Computed values

| formula | symmetry | case | theory | remark | result | experimental value |
|---|---|---|---|---|---|---|
| NaSnP | P63mc | - | GGA-PBE | - | unit cell dimension a 3.931 Å; c-axis length 11.75 Å; ρ_calc 3.647 g/cm3; average nearest-neighbor distance 2.742 Å; minimum first-shell coordination distance d_min of Na 2.967 Å; longest Na–neighbour distance in the first coordination sphere 2.967 Å | a = 3.882, c = 11.68 Å (298 K, powder XRD) |
| CsFeNb2O7 | Pmc21 | - | PBE+U | - | largest atomic spin magnetic moment 4.250 μ_B | - |
| hcp La | P63/mmc | (0001) biaxial strain, ε = -0.8% | DFT-LDA | - | minimum optical phonon frequency ω_min at the Γ point (imaginary modes negative) 28.80 1/cm | - |
| Ta2O5 | Cmmm | (001) biaxial strain, ε = +4.5% | GGA-PBE | - | unit cell dimension a 4.045 Å; unit cell dimension b 13.74 Å; c-axis length 3.872 Å; ρ_calc 6.819 g/cm3; average nearest-neighbor distance 1.989 Å; minimum first-shell coordination distance d_min of O 1.937 Å | unstrained Ta2O5 (orthorhombic): density 8.02 g/cm³ (theoretical density) |
| Ag3In4Sn | Pm | +2% [001] uniaxial strain | DFT-LDA | - | calculated Eg 0.00 eV | - |
| α-LiAlO2 | R-3m | - | r²SCAN+D4 | doubtful | minimum optical phonon frequency ω_min at the Γ point (imaginary modes negative) 279.7 1/cm | - |
| Al3InN4 | P-43m | - | GGA-PBE | - | minimum optical phonon frequency ω_min at the Γ point (imaginary modes negative) 192.5 1/cm; direction-averaged optical dielectric constant 5.354; mean long-wavelength refractive index 2.314; Δn (ne − no) 0.000 | - |
| Li8VO6 | R-3 | (0001) biaxial strain, ε = +0.75% | PW91 | doubtful: the average over energy may be far from the value at the Fermi level itself, and can even change the other way | D(E) averaged from about 0.4 eV below to about 0.4 eV above EF 0.241 states/eV per atom | - |
| MgZnO2 | Pmn21 | - | revPBE+D3 | - | minimum optical phonon frequency ω_min at the Γ point (imaginary modes negative) 100.7 1/cm | - |
| Hf3Al3C5 | P63/mmc | ε_biax = +2% in the (0001) plane, all other strains zero | GGA-PBEsol | - | D(E) averaged from about 0.4 eV below to about 0.4 eV above EF 0.087 states/eV per atom; E_strain 15.88 meV per atom; mean in-plane stress σ∥ (positive = tensile) 10.37 GPa | - |
| TaNbC | P3m1 | - | PET-OMAD-S (machine-learned potential) | - | elastic stiffness c44 66.13 GPa | - |
| CaSi2 | I41/amd | - | PET-MAD-S 1.6 (machine-learned potential) | - | energy relative to the R-3m (form 1) phase 14.59 meV per atom | - |
| LuPb2TaO6 | P4/mmm | - | AM05 | doubtful: it includes the strain energy of another functional's geometry | formation energy -2.37 eV per atom | - |
| In2Ga2SSe3 | - | 2D sheet, ε_biax = -0.75% in plane | RPBE | - | effective mass of electrons 0.24 mₑ | - |
| YCl3 | P63/m | at 1 GPa | HSE06@PBE | - | calculated minimum direct band gap 5.540 eV | - |
| Sn2Si5C2Ge5 | R3m | - | PET-MAD-S 1.6 (machine-learned potential) | - | B0 84 GPa | - |
| Cd2SnS2Te | Imm2 | - | LAK | - | D(E) averaged from about 0.2 eV below to about 0.2 eV above EF 0.111 states/eV per atom | - |
| Cu3NbSe3S | R3m | - | RPBE | - | calculated minimum direct band gap 1.878 eV | - |
| WMoS4 | P-6m2 | (0001) biaxial strain, ε = -1% | PBE+D3(BJ) | - | ε⊥ (normal to the (0001) plane) 0.348 % | - |
| Zn4S3Se | P3m1 | - | HSE06@PBE | - | calculated Eg 2.77 eV | - |
| W2TiVO8 | Immm | - | r²SCAN | not the ground state | net spin moment 0.24 μB per atom | - |
| TiSiN2O | Cc | -0.5% [001] uniaxial strain | SevenNet-0 (machine-learned potential) | - | E_strain 0.136 meV per atom; stress along the uniaxial loading direction (positive for tension) -0.597 GPa | - |
| SiC | P63/mmc | - | GGA-PBEsol | - | D(E) averaged from about 0.2 eV below to about 0.2 eV above EF 0.114 states/eV per atom; ΔE (vs. P3m1 phase) 707.6 meV per atom | - |
| half-Heusler YPdBi | - | +1% [110] uniaxial strain | PET-MAD-S 1.6 (machine-learned potential) | without LO-TO splitting | highest optical phonon frequency at Γ 157 1/cm | - |
| hexagonal Mg2Ni | P6222 | +0.5% biaxial strain in the (11-20) plane | EAM (force field) | doubtful: it relaxed to a cell whose proportions differ from the given one's by over 8% | E_strain 0.230 meV per atom; mean in-plane stress σ∥ (positive = tensile) 0.370 GPa | - |
| Sc2SeTe2 | - | 2D sheet, uniaxial ΔL/L0 = -1.2% along the in-plane direction orthogonal to a shortest lattice vector | GLLB-SC | - | reciprocal of the direction-averaged inverse hole effective mass 0.225 mₑ | - |
| chalcostibite CuSbS2 | Pnma | (001) biaxial strain, ε = +1.6% | GGA-PBE | - | cell volume per atom 21.7 Å^3/atom | unstrained CuSbS2 (Pnma): volume 20.69 Å³/atom (diffraction) |
| MoO3 | - | 2D sheet, ε_biax = +1.5% in plane | GLLB-SC | - | calculated minimum direct band gap 4.370 eV | - |
| WGe2 | I4/mmm | +0.75% [001] uniaxial strain | GGA-PBEsol | - | D(E) averaged from about 0.2 eV below to about 0.2 eV above EF 0.297 states/eV per atom; Fermi-surface average of vF 4.731 10⁵ m/s; E_strain 0.865 meV per atom; stress along the uniaxial loading direction (positive for tension) 2.461 GPa | - |
| hcp Na | - | - | RPBE | - | (ρλ)_ab 14.10 10⁻¹⁶ Ω m²; ρ0λ along c 14.10 10⁻¹⁶ Ω m² | - |
| WMoSTe2Se | Pmn21 | - | PBE+D3(BJ) | - | unit cell dimension a 3.348 Å; unit cell dimension b 13.30 Å; c-axis length 5.748 Å; ρ_calc 8.383 g/cm3; average nearest-neighbor distance 2.546 Å; minimum first-shell coordination distance d_min of Mo 2.405 Å | - |
| Ag6CSe | P-6m2 | - | GGA-PBEsol | - | cell volume per atom 17.0 Å^3/atom | - |